Simulation summary

| compound | symmetry | case | method | result | experiment |
|---|---|---|---|---|---|
| Co4FeMnTi2 | R-3m | - | DFT-r2SCAN | theoretical band gap 0.0 eV | - |
| Sn2PbBr6 | C2/m | - | r2SCAN+rVV10 | net moment 0.0 μB/atom | - |
| AgSn2IrS6 | C2/m | - | r2SCAN+rVV10 | volume 22 Å³/atom | - |
| PdYb2Ge6 | Amm2 | - | DFT-r2SCAN | density 8.17 g/cm³; energy above competing phases 94 meV/atom; cohesive energy 3.93 eV/atom; states at Fermi level 0.63 per eV per atom | - |
| cobalt metastannate | R-3 | compare: mixture | DFT-PBEsol | band gap in PBEsol 0.00 eV | - |
| Bi3Pb3GdLi | R-3m | - | DFT-r2SCAN | energy of formation -0.3 eV/atom | - |
| PbCaRb2Br6 | P4/m | - | r2SCAN+rVV10 | density 4.09 g/cm³; energy above competing phases 33 meV/atom; cohesive energy 3.38 eV/atom | - |
| Na2NiF5 | Immm | element: Ni | PBEsol+U+V (U and V by linear response) | largest moment of an atom by PBEsol+U+V 0.87 μB | - |
| HgSrO2 | Pnnm | - | DFT-r2SCAN | volume 18 Å³/atom | HgSrO2 (P3221): volume 20.14 Å³/atom (diffraction) |
| Mn2SbAs | P-3m1 | - | DFT-r2SCAN | largest atomic moment 3.88 μB; magnetisation 1.11 T; size of the spin polarisation at Fermi level 9 %; lead of parallel spins over the best other order 28 meV per magnetic atom | - |
| zincblende copper(I) bromide | - | - | DFT-HSE06 | theoretical least direct gap 2.22 eV | band gap 3.1 eV (zincblende) |
| zinc tantalate | P-31m | - | DFT-r2SCAN | volume 12 Å³/atom | ZnTa2O6 (Pbcn): volume 11.32 Å³/atom (diffraction) |
| OsPTe | P2_1/c | nonmagnetic calculation | DFT-PBE | density 10.10 g/cm³; cohesive energy 5.12 eV/atom | - |
| FeMg3Ge2 | Cmmm | - | DFT-PBE | energy of formation 0.0 eV/atom | - |
| potassium superoxide | Immm | - | r2SCAN+rVV10 | energy of formation -1.0 eV/atom | KO2 (tetragonal, I4/mmm): formation enthalpy -284 kJ/mol, or -0.981 eV/atom |
| CsSbTeO6 | P312 | - | DFT-r2SCAN | energy of formation -1.5 eV/atom | - |
| zinc tungstate | P6_3mc | - | DFT-PBE | energy of formation -2.0 eV/atom | ZnWO4 (sanmartinite, P2/c): formation enthalpy -294.6 kcal/mol (298 K) |
| TlCN | R3m | - | DFT-HSE06 | theoretical least direct gap 4.96 eV | - |
| Ir3NiSi2 | P2_1/m | - | DFT-r2SCAN | net moment 0.0 μB/atom | - |
| Ga2Hf6CN | Fm-3m | - | DFT-r2SCAN | net moment 0.0 μB/atom | - |
| Ga3Ir3MoTi2 | P6_3/mcm | - | DFT-PBE | volume 15 Å³/atom | - |
| OsFeU2 | P2_13 | - | DFT-r2SCAN | theoretical band gap 0.0 eV | - |
| (NH4)2B4O7·H2O | C2 | - | r2SCAN+rVV10 | net moment 0.0 μB/atom | - |
| AgKF2 | I4_1/amd | - | DD-r2SCANH with spin-orbit coupling | excess of the least direct gap over the band gap by DD-r2SCANH 0.52 eV | - |